B2Ru5Sc2Sn (space group P4/mbm) / r2SCAN meta-GGA / E_form: -0.57 eV atom⁻¹
CaMnO8S2 (space group C2/m) / r2SCAN+U / E_form: -2.15 eV atom⁻¹
Br8Ga2Mg (space group C2/c) / r2SCAN+rVV10 / E_form: -1.14 eV atom⁻¹
As4Ir3La2Mn (space group P-4m2) / r2SCAN meta-GGA / E_form: -0.91 eV atom⁻¹
Cu2GaS4Sb (space group Pmn21) / r2SCAN meta-GGA / E_form: -0.41 eV atom⁻¹
C5H5Br3GaN (space group P21/c) / r2SCAN+rVV10 / E_form: -0.31 eV atom⁻¹
AuVSe2 (space group P63/mmc) / r2SCAN meta-GGA / E_form: -0.59 eV atom⁻¹
Ba2MoO6Sr (space group I4/m) / r2SCAN meta-GGA / E_form: -2.87 eV atom⁻¹
NiSe4 (space group P21/c) / r2SCAN+rVV10 / E_form: -0.13 eV atom⁻¹
Sc3MgRh4 (space group R-3m) / r2SCAN meta-GGA / E_form: -0.98 eV atom⁻¹
AgMnS4Ta (space group Imma) / r2SCAN meta-GGA / E_form: -0.87 eV atom⁻¹
BrIPdTe (space group P-1) / r2SCAN+rVV10 / E_form: -0.35 eV atom⁻¹
Sn3TeZr5 (space group P63/mcm) / r2SCAN meta-GGA / E_form: -0.69 eV atom⁻¹
LaMnO6SbSr (space group Pc) / r2SCAN+U / E_form: -2.73 eV atom⁻¹
CrCsF3 (space group I4/mcm) / r2SCAN+U / E_form: -2.87 eV atom⁻¹
ScRh3 (space group P63/mmc) / r2SCAN meta-GGA / E_form: -0.62 eV atom⁻¹; vs experiment: ScRh3 (Pm-3m): formation enthalpy = -207 kJ/mol (give or take 0.015, by direct synthesis calorimetry)
Ca3Ir4In7 (space group C2/m) / r2SCAN meta-GGA / E_form: -0.44 eV atom⁻¹
Cr2MnO8Sb (space group Cmmm) / r2SCAN+U / E_form: -1.96 eV atom⁻¹
S3Y2 (space group R-3c) / r2SCAN+rVV10 / E_form: -2.40 eV atom⁻¹; vs experiment: S3Y2 (P21/m): formation enthalpy = -2.446 eV/atom (298 K)
Cl6NiPu (space group C2/m) / r2SCAN+U+rVV10 / E_form: -1.61 eV atom⁻¹
CoPd6V (space group P4/mmm) / r2SCAN meta-GGA / E_form: -0.15 eV atom⁻¹
CoMnTaTi (space group P4mm) / r2SCAN meta-GGA / E_form: -0.23 eV atom⁻¹
F12Li3Na3V2 (space group R-3c) / r2SCAN+U / E_form: -3.18 eV atom⁻¹
BaNi3O14P4 (space group P21/c) / r2SCAN+U / E_form: -2.37 eV atom⁻¹